r²SCAN+U predicts that MgNiO(OH)F in No. 59 has a calculated density of 4.25 g/cm^3 and an E_hull (compound itself excluded from the hull) of 62 meV/atom. GGA-PBE gives VMoB4 in No. 160 a total magnetic moment per atom of 0.00 μB/atom. In experiments on KLaS2 (R-3m), the volume is 28.79 Å³/atom (300 K, diffraction). HSEsol predicts that potassium lanthanum sulfide (KLaS2) in No. 166 has a mean atomic volume of 28.3 Å³ per atom. vdW-DF-cx gives AgCu2NbSe4 in No. 121 a mean atomic volume of 21.8 Å³ per atom. r²SCAN gives InVMoO7 in No. 160 a calculated density of 2.94 g/cm^3, an E_hull (compound itself excluded from the hull) of 24 meV/atom and a cohesive energy per atom of 5.43 eV/atom. r²SCAN predicts that NiPdF4 in No. 14 has a largest altermagnetic band splitting of 0.24 eV, an avg. altermagnetic splitting ΔE_avg of 0.038 eV and an energy of the lowest non-altermagnetic order relative to the lowest altermagnetic order of 7.2 meV per magnetic atom. PBEsol+DMFT at 600 K gives SrCrCl4 in No. 140 (double counting: following, kelvin: 600) a mean long-time local moment on chromium in dynamical mean-field theory of 4.0 μ_B. DD-r²SCANH with spin-orbit coupling predicts that Na3ZnO(PO4) in No. 33 has a difference between the lowest direct and fundamental band gaps (E_dir − Eg) in DD-r2SCANH of 0.00 eV.